Simulation summary

When Cs<sub>4</sub>CrSe<sub>4</sub> [I-42m, no. 121] is calculated with HSE03, the largest spin moment on one atom is 2.408 μB. When KCu<sub>4</sub>S<sub>3</sub> [P4/mmm, no. 123] (+2% (001) biaxial strain) is calculated with r2SCAN meta-GGA, the lattice constant a is 3.928 Å, the lattice constant c is 9.115 Å, the density is 4.598 g/cm³, the mean distance to the nearest neighbour is 2.452 Å, the shortest distance from Cu to its first shell of neighbours is 2.301 Å and the longest distance from Cu to its first shell of neighbours is 2.887 Å. In experiments on unstrained KCu4S3 (P4/mmm), a = 3.899 Å. In experiments on unstrained KCu4S3 (tetragonal, P4/mmm), the density is 4.565 g/cm³ (X-ray density). When Hf3Co2Zr2Si5 [Pmm2] (on the lattice of Hf3Co2Pt2Si5) is calculated with GGA-PBEsol, the net magnetic moment is 0.08 μB per atom. We ran r2SCAN meta-GGA on Hg4ZnSeTe4 [I-4m2] and found that its calculated band gap is 0.00 eV. We ran SevenNet-l3i5 (machine-learned potential) on MnNi15 [Pm-3m] and found that its elastic constant C11 is 180.4 GPa, its elastic constant C12 is 221.8 GPa and its elastic constant C44 is 146.3 GPa. We ran r2SCAN meta-GGA on Gd2S3-type Y<sub>2</sub>O<sub>3</sub> (+0.8% (001) biaxial strain) and found that its volume is 12.9 Å³ per atom. As measured, unstrained Y2O3 (Ia-3) has a volume of 14.81 Å³/atom (diffraction). We ran r2SCAN+SOC on SrO<sub>2</sub> [I4/mmm, no. 139] (under uniaxial strain of +1% in the [100] direction) and found that its volume is 14.0 Å³ per atom. Experiment gives unstrained SrO2 (I4/mmm) a volume of 13.76 Å³/atom (diffraction). When Pd<sub>6</sub>BiAs [R-3m, no. 166] (under uniaxial strain of +0.75% in the [0001] direction) is calculated with GGA-PBEsol, the density of states within about 0.2 eV of the Fermi level is 0.609 states/eV per atom, the energy relative to the unstrained cell is 0.475 meV/atom and the uniaxial stress, positive in tension is 1.224 GPa.